With r2SCAN, we obtain for BaAuIn3 [I4mm] a cell volume per atom of 28 Å³/atom.
With r2SCAN, we obtain for cubic IrCuZnGa [F-43m, no. 216] a cell volume per atom of 13 Å³/atom.
With r2SCAN, we obtain for Ti2Fe5AlB2 [P4/mbm] a cell volume per atom of 11 Å³/atom.
Calculations on tetragonal La5Rh4Si10 [P4/mbm, no. 127] with r2SCAN yield a cell volume per atom of 20 Å³/atom.
With r²SCAN+rVV10, we obtain for orthorhombic Rb2NaScSb2 [Ibam, no. 72] a cell volume per atom of 36 Å³/atom.
Calculations on triclinic Ag2HgF6 [P-1, no. 2] with r²SCAN+rVV10 yield a cell volume per atom of 14 Å³/atom.
Calculations on triclinic Ac2FePuO8 [P-1, no. 2] with r²SCAN+U yield a cell volume per atom of 15 Å³/atom.
Calculations on PtCu3Au4 [C2/m] with r2SCAN yield a cell volume per atom of 15 Å³/atom.
With r2SCAN, we obtain for monoclinic Pa2PN5 [C2/c, no. 15] a cell volume per atom of 14 Å³/atom.
Calculations on rhombohedral NbW2Se2S4 [R3m, no. 160] with r²SCAN+rVV10 yield a cell volume per atom of 19 Å³/atom.
With r2SCAN, we obtain for tetragonal Ti2PdCu2 [P4/nmm, no. 129] a cell volume per atom of 14 Å³/atom.
With r2SCAN, we obtain for orthorhombic Ba2IrPdIn4 [Amm2, no. 38] a cell volume per atom of 27 Å³/atom.
With r2SCAN, we obtain for hexagonal RbMnZnH6 [P-6m2, no. 187] a cell volume per atom of 12 Å³/atom.
Calculations on Ni3TeSe [P21/m] with r2SCAN yield a cell volume per atom of 16 Å³/atom.
Calculations on cubic LiPd7 [Fm-3m, no. 225] with r2SCAN yield a cell volume per atom of 15 Å³/atom.
Calculations on orthorhombic Ca3Au7Sn2Ge2 [Imm2, no. 44] with r2SCAN yield a cell volume per atom of 21 Å³/atom.
With r2SCAN, we obtain for YRhAs [P21/m] a cell volume per atom of 18 Å³/atom.
Calculations on tetragonal Ca2Pd [I4/mcm, no. 140] with r2SCAN yield a cell volume per atom of 27 Å³/atom.
With r²SCAN+rVV10, we obtain for rhombohedral K2SrGeCl6 [R3, no. 146] a cell volume per atom of 30 Å³/atom.
With r2SCAN, we obtain for orthorhombic TiV2Fe [Immm, no. 71] a cell volume per atom of 13 Å³/atom.
With r2SCAN, we obtain for hexagonal Th6TcIn2 [P-62m, no. 189] a cell volume per atom of 29 Å³/atom.
Calculations on C10H9Br4N3Pt [P21/m] with r²SCAN+rVV10 yield a cell volume per atom of 13 Å³/atom.
With r2SCAN, we obtain for Pm6ReO12 [R-3] a cell volume per atom of 15 Å³/atom.
With r²SCAN+rVV10, we obtain for monoclinic ordered Cs3AuI0.5Br1.5 [C2/m, no. 12] a cell volume per atom of 48 Å³/atom.
With r2SCAN, we obtain for tetragonal UPTe [I4/mmm, no. 139] a cell volume per atom of 24 Å³/atom. When it is measured, the volume is 23.85 Å³/atom (diffraction).
Calculations on hexagonal YNi3Sn2 [P-62m, no. 189] with r2SCAN yield a cell volume per atom of 17 Å³/atom.
Calculations on orthorhombic Ba2CdTe3 [Pnma, no. 62] with r²SCAN+rVV10 yield a cell volume per atom of 37 Å³/atom. Measurements on it find a volume of 37.20 Å³/atom (293 K, diffraction).
With r2SCAN, we obtain for GdCu5 [F-43m] a cell volume per atom of 14 Å³/atom. When GdCu5 (P6/mmm) is measured, the volume is 14.93 Å³/atom (diffraction).
Calculations on K2Yb2BiSb [P4mm] with r²SCAN+rVV10 yield a cell volume per atom of 38 Å³/atom.
With r²SCAN+U, we obtain for rhombohedral Rb2TlNiF6 [R-3, no. 148] a cell volume per atom of 17 Å³/atom.
Calculations on monoclinic NiPdO3 [C2/c, no. 15] with r²SCAN+U yield a cell volume per atom of 11 Å³/atom.
Calculations on monoclinic Ba2ThTiS6 [C2/m, no. 12] with r²SCAN+rVV10 yield a cell volume per atom of 26 Å³/atom.